Simulation summary

crystal & symmetry & measured & theory & remark & result \\
\hline
NbSeSCl2 & P-1 & - & HSE & - & calculated smallest valence-to-conduction band separation at the same k-point 2.41 eV \\
CuGaSeS & I2$_{1}$2$_{1}$2$_{1}$, orthorhombic & CuGaSeS (I-42d): band gap = 2.08 eV (experimental value quoted from Samanta), optical gap = 1.92 eV (temperature not clearly stated, probably 77 K, absorption) & HSE & - & calculated smallest valence-to-conduction band separation at the same k-point 1.75 eV; calculated E$_{gap}$ with SO coupling 1.73 eV; crystallographic density D$_{x}$ 4.95 g/cm³; energy above the convex hull of competing phases 9 meV/atom \\
In$_{2}$Te$_{3}$ & Imm2, orthorhombic & In2Te3 (F-43m): smallest direct gap = 1.14 eV (298 K) & HSE & - & calculated smallest valence-to-conduction band separation at the same k-point 0.98 eV \\
ZnBeSe$_{2}$ & I$\bar{4}$2d, tetragonal & - & r²SCAN & - & calculated smallest valence-to-conduction band separation at the same k-point 3.15 eV \\
LiNi$_{3}$O$_{4}$ & C2/m, monoclinic & - & HSE & - & calculated smallest valence-to-conduction band separation at the same k-point 2.39 eV; crystallographic density D$_{x}$ 5.85 g/cm³; energy above the convex hull of competing phases 5 meV/atom \\
In$_{2}$TeS$_{2}$ & Cc, monoclinic & - & HSE & - & calculated smallest valence-to-conduction band separation at the same k-point 1.00 eV \\
BiInTe & Pnma, orthorhombic & - & HSE & - & calculated smallest valence-to-conduction band separation at the same k-point 1.07 eV; crystallographic density D$_{x}$ 6.94 g/cm³; energy above the convex hull of competing phases -3 meV/atom \\
Ho$_{2}$PoS$_{2}$ & Immm, orthorhombic & - & HSE & 4f levels left out & calculated smallest valence-to-conduction band separation at the same k-point 2.60 eV \\
Li$_{3}$Bi$_{2}$(BO$_{3}$)$_{3}$ & P2$_{1}$/c, monoclinic & - & r2SCANh & - & calculated smallest valence-to-conduction band separation at the same k-point 4.72 eV; calculated E$_{gap}$ with SO coupling 4.01 eV; crystallographic density D$_{x}$ 5.55 g/cm³; energy above the convex hull of competing phases 41 meV/atom \\
Al$_{17}$O$_{21}$N$_{3}$ & P1, triclinic & - & r2SCANh & - & calculated smallest valence-to-conduction band separation at the same k-point 5.91 eV; crystallographic density D$_{x}$ 3.73 g/cm³; energy above the convex hull of competing phases 55 meV/atom \\
Pb3TiO5 & P4/nmm & - & HSE & - & calculated smallest valence-to-conduction band separation at the same k-point 2.58 eV \\
CaGeTe$_{2}$ & Pm, monoclinic & - & HSE & - & calculated smallest valence-to-conduction band separation at the same k-point 1.39 eV; calculated E$_{gap}$ with SO coupling 1.14 eV; crystallographic density D$_{x}$ 4.93 g/cm³; energy above the convex hull of competing phases 41 meV/atom \\
Ag$_{2}$PbGeS$_{4}$ & Ama2, orthorhombic & band gap = 1.68 eV (orthorhombic) & HSE & - & calculated smallest valence-to-conduction band separation at the same k-point 2.34 eV; calculated E$_{gap}$ with SO coupling 1.85 eV \\
zircon-type ThGeO$_{4}$ & - & - & HSE & - & calculated smallest valence-to-conduction band separation at the same k-point 5.99 eV \\
defect chalcopyrite ZnGa$_{2}$S$_{4}$ & - & - & HSE & - & calculated smallest valence-to-conduction band separation at the same k-point 3.55 eV \\
Sr$_{3}$CuMnO$_{6}$ & C2/c, monoclinic & - & r2SCAN+U & - & calculated smallest valence-to-conduction band separation at the same k-point 1.70 eV; calculated E$_{gap}$ with SO coupling 1.56 eV \\
Ba6CeO8 & Fm-3m & - & HSE & - & calculated smallest valence-to-conduction band separation at the same k-point 4.22 eV \\
wurtzite BeO & P63mc & band gap = 10.6 eV, density = 3.025 g/cm³ (wurtzite, single crystal) & r2SCAN0 & - & calculated smallest valence-to-conduction band separation at the same k-point 11.09 eV; crystallographic density D$_{x}$ 3.09 g/cm³; energy above the convex hull of competing phases -3024 meV/atom \\
AgIn2AsTe2 & Cc & - & HSE & - & calculated smallest valence-to-conduction band separation at the same k-point 0.69 eV \\
chalcopyrite AgAlTe$_{2}$ & - & band gap = 2.2 eV (chalcopyrite) & HSE & - & calculated smallest valence-to-conduction band separation at the same k-point 2.12 eV \\
ordered Mg$_{0.5}$Hg$_{0.5}$S & P$\bar{4}$m2, tetragonal & - & HSE & - & calculated smallest valence-to-conduction band separation at the same k-point 2.09 eV; crystallographic density D$_{x}$ 4.95 g/cm³; energy above the convex hull of competing phases 14 meV/atom \\
MgAl$_{2}$Te$_{4}$ & I$\bar{4}$, tetragonal & - & HSE & - & calculated smallest valence-to-conduction band separation at the same k-point 2.98 eV \\
SnS$_{2}$ & R$\bar{3}$m, rhombohedral & SnS2 (CdI2 type (C6), P-3m1): smallest direct gap = 2.88 eV (direct transition, optical absorption) & HSE & - & calculated smallest valence-to-conduction band separation at the same k-point 2.50 eV \\
Ir$_{3}$Sn$_{5}$ & P2$_{1}$/c, monoclinic & - & HSE & - & calculated smallest valence-to-conduction band separation at the same k-point 0.41 eV; calculated E$_{gap}$ with SO coupling 0.40 eV \\
WZ GaAs & - & GaAs (zincblende, F-43m): band gap = 1.4 eV & HSE & - & calculated smallest valence-to-conduction band separation at the same k-point 1.44 eV \\
MnBrF & P2$_{1}$/m, monoclinic & - & HSE & - & calculated smallest valence-to-conduction band separation at the same k-point 4.66 eV \\
Sc$_{4}$Al$_{4}$O$_{11}$ & P1, triclinic & - & HSE & - & calculated smallest valence-to-conduction band separation at the same k-point 2.75 eV \\
La$_{3}$NbO$_{7}$ & Pnma, orthorhombic & - & HSE & - & calculated smallest valence-to-conduction band separation at the same k-point 4.62 eV; crystallographic density D$_{x}$ 6.21 g/cm³; energy above the convex hull of competing phases -30 meV/atom \\
CdBe3Se4 & R3m & - & HSE & - & calculated smallest valence-to-conduction band separation at the same k-point 2.51 eV \\
Zn$_{2}$BeO$_{3}$ & Imm2, orthorhombic & - & HSE & - & calculated smallest valence-to-conduction band separation at the same k-point 3.60 eV \\
Na$_{2}$AuSb & Cmcm, orthorhombic & - & HSE & - & calculated smallest valence-to-conduction band separation at the same k-point 0.72 eV \\
Sr$_{3}$CoSb$_{2}$O$_{9}$ & C2/m, monoclinic & - & r2SCAN+U+rVV10 & - & calculated smallest valence-to-conduction band separation at the same k-point 1.63 eV \\